We ran PET-MAD, on structures that it relaxed and DFT didn't on a Zr4PtGa(211) slab in I422, tetragonal (remark: on the ZrPt side of (211), with the saddle 1.16 eV below the gas) and found that its MLIP activation barrier Ea for H2O dissociation from the gas phase at MLIP-optimized geometries is 0.00 eV.

When Tc4Fe3Ga2 in P-1, triclinic is calculated with DFT-r2SCAN, the K0 is 208 GPa.

We ran DFT-r2SCAN on Y3CoO6 in Cmc21, orthorhombic and found that its volume is 13.2 Å³/atom.

We ran r2SCAN+U on a pyroxene NaMnGe2O6(110) slab and found that its surface energy is 0.72 J m⁻².

When Ga4SnSb2Te in I-42m, tetragonal is calculated with the study of doping limits (r2SCAN, against HSE06's band edges), the p-type pinning level E_pin − E_VBM is 0.10 eV and the n-type doping limit below the conduction band minimum is 0.367 eV.

When a Mg3RhSn(010) slab in Cmcm, orthorhombic is calculated with DFT-PBEsol, the surface energy is 0.96 J m⁻².

We ran DFT-r2SCAN on perovskite-type CdVO3 and found that its E_form is -2.08 eV per atom.

When Tl4GeI6 in P4/mnc, tetragonal is calculated with r2SCAN+rVV10, the ρ is 6.75 g/cm3, the ΔE vs. competing phases is -7 meV/atom and the crystal binding energy relative to isolated atoms is 2.62 eV per atom.

We ran DFT-r2SCAN on the (001) surface of Rh4Be3Si in I4/mmm and found that its surface energy is 2.54 J m⁻².

We ran DFT-r2SCAN on Ba2ZnSn3 in Fmmm, orthorhombic and found that its E_form is -0.65 eV per atom.

When Ho2SnTe in I41/amd, tetragonal is calculated with DFT-HSE06 (remark: 4f moments left out), the net magnetic moment μ is 0.00 μ_B/atom.

When AlAs (F-43m) is measured, the smallest direct gap is 3.0 eV (approximate). When zinc-blende AlAs in F-43m, cubic is calculated with DFT-HSE06, the calculated minimum direct band gap is 2.93 eV.

We ran DFT-HSE06 on Ti2VO5 in Cmcm, orthorhombic and found that its E_form is -3.04 eV per atom.

We ran r2SCAN+rVV10 on the (010) surface of RbBiO2 in C2/c and found that its VBM depth below vacuum is 3.88 eV.

When RbGe3As3 in Pnma, orthorhombic is calculated with r2SCAN+rVV10, the E_form is -0.26 eV per atom.

When CaNbO3 in Pnma is calculated with DFT-PBEsol, the calculated band gap is 0.00 eV.

We ran DFT-r2SCAN on Ba2Sc2O5 in Pbam, orthorhombic and found that its net magnetic moment μ is 0.00 μ_B/atom.

When the (210) surface of ScB12 in Fm-3m is calculated with DFT-PBEsol, the surface energy is 2.87 J m⁻².

When ErRhIn in P-62m, hexagonal is calculated with DFT (LDA) (remark: 4f moments left out), the net magnetic moment μ is 0.00 μ_B/atom.

We ran r2SCANh on Zn16HfTi7O32 in C2/m, monoclinic and found that its bandgap calculated with spin–orbit coupling (SOC) is 2.90 eV, its ρ is 5.67 g/cm3 and its ΔE vs. competing phases is 39 meV/atom.

When a ScPt2Si(130) slab in Cmcm, orthorhombic is calculated with r2SCAN+rVV10, the surface energy is 1.86 J m⁻².

When PbSn(BO3)2 in R-3, rhombohedral is calculated with DFT-r2SCAN, the K0 is 122 GPa.

When PbGeS2 in Pmc21 is calculated with DD-r2SCANH with spin-orbit coupling, the calculated band gap is 1.19 eV.

When Au12ZnIn3 in Pmm2, orthorhombic is calculated with DFT-r2SCAN, the volume is 18.0 Å³/atom.

When a Sc2FeSi2(001) slab in C2/m, monoclinic (spin-unpolarized) is calculated with DFT-PBEsol, the surface energy is 1.65 J m⁻².

We ran DFT-r2SCAN on Li2ZnCl4 in Fd-3m and found that its clamped-ion permittivity ε∞ computed with the r2SCAN functional is 2.97.

We ran DFT-r2SCAN on KCu4AsS4 in P21, monoclinic and found that its calculated band gap is 1.43 eV.

We ran DFT-r2SCAN on Ca3Bi2O7 in Cmc21, orthorhombic and found that its E_form is -2.16 eV per atom.

Experimentally, IrSbS (Pca21) has a volume of 18.23 Å³/atom (diffraction). We ran DFT-r2SCAN on IrSbS in Pca21 and found that its volume is 18.7 Å³/atom.

We ran DFT-r2SCAN on a Th5Rh2(201) slab in C2/c, monoclinic and found that its work function φ is 3.24 eV.

Experiment gives SnO2 (P42/mnm) a density of 6.99 g/cm³ (cassiterite, pure material). We ran rev-vdW-DF2 on cassiterite (SnO2) and found that its ρ is 6.75 g/cm3 and its ΔE vs. competing phases is -444 meV/atom.

We ran r2SCAN+rVV10 on Y3In in P63/mmc, hexagonal and found that its surface energy γ of the lowest-energy face in its most stable termination is 1.16 J m⁻².